{"formula": "Sc2TaNbO8", "sg": "P2", "case": "-0.75% uniaxial deformation along [001]", "xc": "DFT-r2SCAN", "average volume per atom [Å³ per atom]": 11.7}
{"formula": "Ni5Ge3", "sg": "C2/c", "xc": "LAK", "DOS near EF (about ±0.4 eV) [states/eV per atom]": 0.521}
{"formula": "tin (Sn)", "sg": "P4/nmm", "xc": "DFT (LDA)", "remark": "doubtful: this method may have relaxed the cell to another structure than the given one", "average volume per atom [Å³ per atom]": 25.7, "experiment": "Sn (I41/amd): volume = 27.06 Å³/atom (298 K, diffraction)"}
{"formula": "BaPbZr2O6", "sg": "Pmm2", "xc": "HSE06@PBE", "computed direct gap Eg,dir [eV]": 4.874}
{"formula": "Ba2S3", "sg": "I41md", "case": "+1.5% uniaxial deformation along [001]", "xc": "DFT-PBEsol", "remark": "without LO-TO splitting", "highest optical phonon frequency at Γ [cm⁻¹]": 474}
{"formula": "GeBiInTe4", "sg": "I-4m2", "xc": "AM05", "DOS near EF (about ±0.2 eV) [states/eV per atom]": 0.375}
{"formula": "Y4Sc2AlInN8", "sg": "Pm", "xc": "DFT-HSE06", "computed direct gap Eg,dir [eV]": 1.652}
{"formula": "V5B2Si", "sg": "I4/mcm", "case": "+3% uniaxial deformation along [110]", "xc": "LAK", "DOS near EF (about ±0.4 eV) [states/eV per atom]": 0.416}
{"formula": "ScTiGa2O6", "sg": "R3", "xc": "DFT-PBEsol", "DOS near EF (about ±0.2 eV) [states/eV per atom]": 0.513, "spin polarisation in the vicinity of the Fermi level [%]": 97.34, "maximum atom-resolved spin moment [μ_B]": 0.787}
{"formula": "Mn4InO8", "sg": "P63mc", "xc": "DFT-r2SCAN", "maximum atom-resolved spin moment [μ_B]": 4.390}
{"formula": "low-temperature monoclinic bismuth(III) phosphate", "xc": "B3LYP", "computed direct gap Eg,dir [eV]": 5.834}
{"formula": "Na2AgSn", "sg": "P63/mmc", "xc": "MACE-MPA-0 (machine-learned potential)", "C44 [GPa]": 11.95, "Hill-averaged Poisson ratio": 0.318, "longitudinal sound velocity vl (polycrystalline) [km/s]": 3.215, "vt (polycrystal) [km/s]": 1.661, "ΘD (elastic) [K]": 186.1}
{"formula": "ordered Si2.5Ge0.5N4", "sg": "Pm", "case": "+2.4% uniaxial deformation along [010]", "xc": "GFN1-xTB (tight binding)", "average volume per atom [Å³ per atom]": 11.7}
{"formula": "TiWCo4", "sg": "F-43m", "xc": "DFT-PBE", "a-axis length [Å]": 6.620, "density [g/cm³]": 10.70, "mean nearest-neighbour distance [Å]": 2.472}
{"formula": "HfTaMoC3", "sg": "C2", "xc": "DFT-r2SCAN", "DOS near EF (about ±0.4 eV) [states/eV per atom]": 0.375}
{"formula": "LaBiAl2O6", "sg": "R32", "xc": "HSE06@PBE", "computed direct gap Eg,dir [eV]": 4.014}
{"formula": "zinc germanium nitride (ZnGeN2)", "sg": "R3m", "xc": "DFT-PBE", "bulk modulus B0 [GPa]": 145}
{"formula": "Ca2FeMoBi4", "sg": "P-4m2", "xc": "MS2", "DOS near EF (about ±0.2 eV) [states/eV per atom]": 0.515, "spin polarisation in the vicinity of the Fermi level [%]": -9.29, "maximum atom-resolved spin moment [μ_B]": 2.549}
{"formula": "Li2Zn", "sg": "P6/mmm", "xc": "WC", "average volume per atom [Å³ per atom]": 14.5}
{"formula": "PtNi5Al2", "sg": "R-3m", "xc": "EAM (force field)", "C44 [GPa]": 34.73, "Hill-averaged Poisson ratio": 0.377, "longitudinal sound velocity vl (polycrystalline) [km/s]": 4.600, "vt (polycrystal) [km/s]": 2.045, "ΘD (elastic) [K]": 296.9}
{"formula": "PbSi3C2Ge2", "sg": "Pm", "case": "-1% uniaxial deformation along [001]", "xc": "DFT-PBEsol", "DOS near EF (about ±0.4 eV) [states/eV per atom]": 0.209}
{"formula": "VMo3N4", "sg": "P-3m1", "xc": "DFT-PBEsol", "DOS near EF (about ±0.2 eV) [states/eV per atom]": 0.414}
{"formula": "MoSeS", "sg": "P-3m1", "case": "+1.6% biaxial strain in the (0001) plane", "xc": "r2SCAN+D3(BJ)", "average volume per atom [Å³ per atom]": 19.6}
{"formula": "Al2GaP2As", "sg": "P3m1", "case": "-3% biaxial strain in the (10-10) plane", "xc": "GW (G0W0@PBE)", "computed VBM–CBM gap [eV]": 1.32}